First-principles data

| Crystal | Symmetry | System | Method | Remark | Mean atomic volume [Å^3/atom] | experimental value |
|---|---|---|---|---|---|---|
| intermetallic Ni4FeRu3 | R-3m, no. 166 | - | RPBE | - | 12.5 | - |
| Ta2Nb4AsP5 | Cm, no. 8 | -1% strain applied along the [010] axis | PET-MAD-S 1.6 (machine-learned potential) | - | 16.1 | - |
| Li2TaVSe6 (lithium tantalum vanadium selenide) | R3, no. 146 | - | GGA-PBE | - | 21.7 | - |
| In4GaP4As | Cm, no. 8 | - | SevenNet-l3i5 (machine-learned potential) | - | 25.9 | - |
| RuCoNiPdSi8 | R3m | - | PET-OMat-S (machine-learned potential) | - | 14.3 | - |
| Cd3Mg4S4Se3 | R3m, no. 160 | - | GGA-PBEsol | - | 25.0 | - |
| In2GaTe2Se | Immm, no. 71 | - | PET-MAD-S 1.6 (machine-learned potential) | - | 27.1 | - |
| Fe2PBr | P4mm, no. 99 | (001)-layered antiferromagnetic order | PBE+D3(BJ) | - | 17.6 | - |
| In2PSb | P-4m2, no. 115 | - | GGA-PBE | - | 24.9 | - |
| InGa2N3 (indium gallium nitride) | C222_1, no. 20 | - | GGA-PBEsol | - | 12.6 | - |
| ScInN2 (scandium indium nitride) | R-3m, no. 166 | - | GGA-PBE | - | 12.3 | - |
| hexagonal CdTe | - | - | r2SCAN+D3(BJ) | - | 34.3 | CdTe (F-43m): volume = 34.01 Å³/atom (diffraction) |
| LiCrMn3O8 (lithium chromium manganese oxide) | P-1, no. 2 | - | GGA-PBEsol | - | 10.6 | - |
| Cr3SnO8 (chromium tin oxide) | C2/m, no. 12 | P = 6 GPa | MACE-MPA-0 (machine-learned potential) | - | 10.4 | - |
| tetragonal PbTiO3 | - | - | GGA-PBEsol | - | 12.6 | volume = 12.68 Å³/atom (298 K, diffraction) |
| WAsI | P-6m2, no. 187 | P = 1 GPa | PBE+D3(BJ) | - | 20.4 | - |
| NaOH | P4/nmm, no. 129 | - | MACE-MPA-0 (machine-learned potential) | - | 16.0 | NaOH (P21/m): volume = 10.98 Å³/atom (diffraction) |
| BiAlO3 (bismuth aluminum oxide) | R32, no. 155 | - | MACE-MPA-0+D3(BJ) (machine-learned potential) | - | 12.2 | - |
| Ru3Ni | P-6m2 | - | r²SCAN | - | 12.9 | - |
| InB3N4 | Pmm2, no. 25 | - | PBE+D3(BJ) | - | 11.2 | - |
| Hf4ZrN5 (hafnium zirconium nitride) | I4/m, no. 87 | biaxially strained by +0.8% in the (001) plane | PET-OMAD-S (machine-learned potential) | - | 11.6 | - |
| Ge2SiN4 | R3m, no. 160 | biaxially strained by +1.5% in the (0001) plane | GGA-PBE | - | 9.9 | - |
| InBGe | P63/mmc | - | GGA-PBEsol | - | 18.3 | - |
| BeSiCO | Pmm2 | - | MACE-MPA-0 (machine-learned potential) | - | 9.3 | - |
| intermetallic Nb7V | P2/m, no. 10 | - | PET-OMAD-S (machine-learned potential) | - | 17.0 | - |
| Li2TaNbS6 (lithium tantalum niobium sulfide) | R3, no. 146 | - | PET-MAD-S 1.6 (machine-learned potential) | - | 19.1 | - |
| SiGeO4 | Cmmm | - | SevenNet-0 (machine-learned potential) | - | 8.9 | - |
| ZrHfSiO6 | P2, no. 3 | P = 0.5 GPa | PET-MAD-S 1.6 (machine-learned potential) | - | 20.5 | - |
| MgP2TiSe6 | C2 | - | PBE+D3(BJ) | not the ground state | 22.5 | - |
| rock-salt ZrN | - | -2.4% strain applied along the [001] axis | rSCAN | - | 11.8 | unstrained ZrN (Fm-3m): volume = 11.99 Å³/atom (diffraction) |
| AgCu2Ge (silver copper germanide) | F-43m, no. 216 | P = 6 GPa | WC | - | 13.6 | - |
| HfTiNbN3 (hafnium titanium niobium nitride) | Imm2, no. 44 | - | PET-MAD-S 1.6 (machine-learned potential) | - | 10.7 | - |